PET-MAD-S 1.6 (machine-learned potential) gives Sr3LaAg2Zn2 in Cm a volume of 30 Å³ per atom. GGA-PBEsol gives Zr6NO2 in No. 58 a volume of 16 Å³ per atom. rigid-ion Morse (force field) predicts that α-quartz GeO2 in P3121 has a volume of 17 Å³ per atom. Experiment gives it a volume of 13.53 Å³/atom (diffraction). PET-OMat-S (machine-learned potential) gives Sr4Cu4Bi3Sb in No. 44 a volume of 28 Å³ per atom. GGA-PBEsol gives VO2 in Cmcm a volume of 11 Å³ per atom. When VO2 (P21/c) is measured, the volume is 9.79 Å³/atom (diffraction). r²SCAN predicts that MgAsTe2Br in C2/m has a volume of 31 Å³ per atom. r²SCAN gives La8AgCu2 in No. 12 a volume of 31 Å³ per atom. r²SCAN predicts that MgAg3Ga3 in No. 148 has a volume of 19 Å³ per atom. r²SCAN predicts that NiAgCu2Al6 in No. 8 has a volume of 15 Å³ per atom. SevenNet-l3i5 (machine-learned potential) predicts that Ba2CuAgF12 in No. 12 (remark: doubtful) has a volume of 15 Å³ per atom. GGA-PBEsol gives RuCu6Ni2 in No. 71 a volume of 11 Å³ per atom. GGA-PBEsol predicts that Mg3Al in No. 69 (remark: doubtful: it relaxed to a cell whose proportions differ from the given one's by over 8%) has a volume of 21 Å³ per atom. HSE06+D3 gives Ag2TeI6 in P-31m a volume of 38 Å³ per atom. BEEF-vdW gives Sc6AlGaO2 in No. 69 a volume of 17 Å³ per atom. PET-OMat-S (machine-learned potential) predicts that CoPt8 in No. 139 has a volume of 15 Å³ per atom. r²SCAN predicts that YSc3Si6Ge6 in No. 8 has a volume of 18 Å³ per atom.